Computed values

hexagonal ZnTe (P6₄22, hexagonal), +2.25% (0001) biaxial strain, out-of-plane dimension fixed
functional: WC
remark: doubtful: the gap is so narrow that the bands may be crossed or inverted
theoretical min. direct gap: 0.071 eV
experiment: unstrained ZnTe (F-43m): band gap = 2.26 eV

monoclinic CuInCl₄ (P2/m, monoclinic)
functional: HSEsol
theoretical min. direct gap: 2.042 eV

cubic LaAlO₃, uniaxial strain ε = +1.5% along [110]
functional: PBE
theoretical min. direct gap: 3.470 eV
experiment: unstrained LaAlO3 (perovskite, R-3c): band gap = 5.6 eV

monoclinic ordered Ga₀.₆Al₀.₄P (Cm, monoclinic)
functional: PBEsol
theoretical min. direct gap: 1.890 eV

CsPbI2Br perovskite (P4/mmm)
functional: SCAN
theoretical min. direct gap: 1.580 eV

cubic RbF (F-43m, cubic)
functional: HSE06@PBE
theoretical min. direct gap: 7.002 eV
experiment: RbF (NaCl structure, Fm-3m): band gap = 10.3 eV

tetragonal LaAgTa₂O₇ (I-4m2, tetragonal), uniaxial strain ε = -2% along [110]
functional: PBEsol
theoretical min. direct gap: 1.263 eV

rhombohedral ordered AlP₀.₅As₀.₅ (R3m, rhombohedral), +1.2% equibiaxial strain in (0001)
functional: PBE
theoretical min. direct gap: 1.965 eV

tetragonal Ruddlesden-Popper Sr3Hf2O7 (I4/mmm)
functional: PBE
theoretical min. direct gap: 3.920 eV

NaBiHf2O6 (P4/mmm)
functional: GW (G0W0@PBE)
theoretical min. direct gap: 3.629 eV

orthorhombic GeSi₅ (Imm2, orthorhombic), at 8 GPa
functional: LDA
theoretical min. direct gap: 0.807 eV

Ge3N4 (I-43d)
functional: PBE
theoretical min. direct gap: 1.519 eV

tetragonal CdP₂ (I4₁22, tetragonal)
functional: HSE06@PBE
theoretical min. direct gap: 2.240 eV
experiment: CdP2 (P43212): band gap = 2.02 eV (single crystal, 293 K)

tetragonal SrCu₂S₂ (I4/mmm, tetragonal)
functional: rSCAN
theoretical min. direct gap: 1.470 eV

Na3Ag2F5 (Immm), +1% uniaxial strain along [001]
functional: PBE
theoretical min. direct gap: 1.420 eV

cubic K3Bi (Fm-3m), +2% uniaxial strain along [110], other dimensions held
functional: GLLB-SC
theoretical min. direct gap: 1.717 eV

tetragonal Na₃NbO₈ (I-42m, tetragonal), -1% equibiaxial strain in (001)
functional: HSE06@PBE
theoretical min. direct gap: 5.150 eV

orthorhombic ZnGeH₆ (Imma, orthorhombic)
functional: HSE06@PBE
theoretical min. direct gap: 2.474 eV

orthorhombic LaOH (Fddd, orthorhombic)
functional: PBE
theoretical min. direct gap: 2.367 eV

trigonal YCuTe₂ (P3m1, trigonal), +2.4% equibiaxial strain in (10-10)
functional: PBE0
theoretical min. direct gap: 2.687 eV

cubic C (Fd-3m, cubic)
functional: LDA (VWN)
theoretical min. direct gap: 5.570 eV
experiment: smallest direct gap = 7.3 eV (diamond, 298 K)

tetragonal CdAl₂S₄ (I-4, tetragonal)
functional: LDA
theoretical min. direct gap: 2.891 eV
experiment: band gap = 4.2 eV (tetragonal, approximate)

rhombohedral ZnBi₂SnO₆ (R3, rhombohedral), uniaxial strain ε = +1.5% along [11-20]
functional: HSE06@PBE
theoretical min. direct gap: 4.514 eV

tetragonal BaAl₂ZrO₆ (P4/mmm, tetragonal)
functional: HSE06@PBE
theoretical min. direct gap: 4.084 eV

trigonal InGa₂Al₃N₆ (P3m1, trigonal), -2.4% (10-10) biaxial strain, out-of-plane dimension fixed
functional: PBE0
theoretical min. direct gap: 3.292 eV

monoclinic MgSc₆HfO₁₂ (C2, monoclinic), -1.5% equibiaxial strain in (001)
functional: HSEsol
theoretical min. direct gap: 5.418 eV

orthorhombic ordered Rb₀.₅Na₀.₅LiO (Pmn2₁, orthorhombic), uniaxial strain ε = +1.2% along [001]
functional: PBE0@PBE
theoretical min. direct gap: 3.800 eV

monoclinic ordered Ga₀.₇₅Al₀.₂₅As (Cm, monoclinic), +1% (001) biaxial strain, out-of-plane dimension fixed
functional: PBEsol
theoretical min. direct gap: 0.515 eV
experiment: Ga0.75Al0.25As (alloy, F-43m): band gap = 1.81 eV (film, 300 K, direct, reflectivity)

MgZnPI, ultrathin sheet, uniaxial strain of +2% in the sheet plane, transverse to the shortest primitive vector
functional: PBE+D3(BJ)
theoretical min. direct gap: 1.074 eV

cubic K₆NBr₃ (Fm-3m, cubic), with the lattice vectors of K₆NI₃
functional: r²SCANh
theoretical min. direct gap: 0.533 eV

tetragonal ordered Hf₀.₅Zr₀.₅O₂ (P-4m2, tetragonal), +3% [110] uniaxial strain, lateral dimensions fixed
functional: PBEsol
theoretical min. direct gap: 4.010 eV

GeBi2SeTe3 (R3m)
functional: WC
theoretical min. direct gap: 0.306 eV